First-principles data

At the HSE06 level, Mo2CuAl9 (P312) shows a calculated Eg of 0.00 eV.
According to optB88-vdW, TaHf2S2Se4 (P3m1, no. 156) has a calculated Eg of 0.00 eV.
At the CAM-B3LYP level, Li5NbO5 (C2/m, no. 12) shows a calculated Eg of 7.89 eV.
According to r2SCAN0, MgCd4S2Se3 (Imm2, no. 44) has a calculated Eg of 2.91 eV.
At the rev-vdW-DF2 level, W2Ru3Al (P4/mmm, no. 123) (at the lattice parameters of Ti2Ru3Al) shows a calculated Eg of 0.00 eV.
According to HSE06, Ca2SnGeP4 (I-4) has a calculated Eg of 1.72 eV.
According to vdW-DF3-opt2, BaAs3 (C2/m) (+1.6% biaxial strain in the (001) plane) has a calculated Eg of 0.00 eV.
At the PBEsol level, gamma-Mg2SiO4 ((110) biaxial strain, ε = +3%) shows a calculated Eg of 4.25 eV. In experiments on unstrained Mg2SiO4 (Pnma), the optical gap is 8.4 eV (optical absorption and reflectivity).
At the HSE06+D3(BJ) level, CuCl3 (C2/m, no. 12) (-1.2% [001] uniaxial strain) shows a calculated Eg of 1.62 eV.
According to HSE06, Sn2Ta2O7 (C2/m) has a calculated Eg of 2.67 eV.
At the r2SCAN+SOC level, NaLaIn2Cl6 (R3) shows a calculated Eg of 3.81 eV.
At the optB86b-vdW level, Pd3TeSe5 (R3, no. 146) shows a calculated Eg of 0.00 eV.
According to HISS, stannite-type Cu2ZnSnSe4 ((110) biaxial strain, ε = +1%) has a calculated Eg of 1.14 eV. In experiments on unstrained Cu2ZnSnSe4 (tetragonal (kesterite or stannite), I-4), the band gap is 0.93 eV (300 K, spectroscopic ellipsometry).
At the PBEsol level, Hf4ZnSnO2 (P-6m2) shows a calculated Eg of 0.00 eV.
According to r2SCAN, hexagonal Li3Sb (P63/mmc) has a calculated Eg of 0.86 eV. Measurements on it find a band gap of 1.0 eV (hexagonal, n-type photocathode).
According to PBE0, Hf2SiS6 (P-31m) has a calculated Eg of 1.85 eV.
At the r2SCAN level, InGaPAs (P3m1, no. 156) shows a calculated Eg of 0.69 eV.
At the rVV10 level, α-O (C2/m) (at 3 GPa) shows a calculated Eg of 1.03 eV.
According to DD-r2SCANH, Al4BP5 (R3m, no. 160) has a calculated Eg of 2.05 eV.
According to HSE06, CuGaSeTe (Cc, no. 9) has a calculated Eg of 1.31 eV. Experiment gives CuGaSeTe (I-42d) a band gap of 1.4 eV (film, optical transmittance and reflectance).
According to MGGAC, BaSO3 (P21/m, no. 11) (at the lattice parameters of BaSeO3) has a calculated Eg of 5.37 eV.
According to PBEsol, ZrAgAl (P-6m2, no. 187) (-0.75% [0001] uniaxial strain) has a calculated Eg of 0.00 eV.
According to PBEsol0, Li2NaTaS4 (P-42m, no. 111) ((001) biaxial strain, ε = +4.5%) has a calculated Eg of 4.88 eV.
At the r2SCAN level, BaAlGaB2O7 (R3) (+2.4% uniaxial strain along [11-20], other dimensions held) shows a calculated Eg of 4.88 eV.